Compound; Symmetry; System; Method; Result; measured
antifluorite Li2O; -; (001) biaxial strain, ε = +1%; mBJ; effective mass of electrons 0.79 m_e; -
CaCd2P2; P-3m1; -; LDA; theoretical smallest valence-to-conduction band gap at the same k-point 0.812 eV; band gap 1.58 eV (powder, photoluminescence)
W7Ta; P-4m2; -; PBEsol; "volumetric mass density 18.87 g/cm³; mean NN distance 2.598 Å; a 5.054 Å; lattice constant c 5.056 Å; ⟨dNN⟩ (Ta site, 14-fold coordination) 2.937 Å"; -
shandite Ni3S2Sn2; -; under uniaxial strain of -1.2% in the [0001] direction; LDA+SOC; D(E) averaged from about 0.2 eV below to about 0.2 eV above EF 0.484 states/eV per atom; -
AlAsGa2P2; I-4m2; -; PBEsol; theoretical smallest valence-to-conduction band gap at the same k-point 1.348 eV; -
AlN; F-43m; -; PET-MAD-S 1.6 (machine-learned potential); atomic volume 10.4 Å3/atom; AlN (P63mc): volume 10.43 Å³/atom (diffraction)
Si2Sr; P-3m1; -; WC; "directionally averaged resistivity–mean free path product 32.27 10⁻¹⁶ Ω m²; resistivity–mean free path product in the basal plane 28.14 10⁻¹⁶ Ω m²; ρλ product along [001] 45.70 10⁻¹⁶ Ω m²; isotropic Poisson ratio (VRH) 0.248; longitudinal sound velocity vl (polycrystalline) 5.500 km s⁻¹; S-wave velocity of the polycrystalline material 3.184 km s⁻¹"; -
H3KMg; Pm-3m; under uniaxial strain of -1.5% in the [111] direction; mBJ; directionally averaged hole effective mass (harmonic mean) 1.108 m_e; -
AlHf2N4Nb; I-4m2; -; vdW-DF2; theoretical band gap Eg 0.00 eV; -
ScAlN2; P3m1; -; LDA; theoretical smallest valence-to-conduction band gap at the same k-point 3.208 eV; -
GeN2Zn; R-3m; (0001) biaxial strain, ε = +1.2%; PBE; atomic volume 10.2 Å3/atom; unstrained GeN2Zn (Pna21): volume 11.40 Å³/atom (diffraction)
InLi2Mg; Fm-3m; lattice fixed to that of MgAg2In; LDA; "D(E) averaged from about 0.2 eV below to about 0.2 eV above EF 0.294 states/eV per atom; ⟨vF⟩ 10.14 10⁵ m/s"; -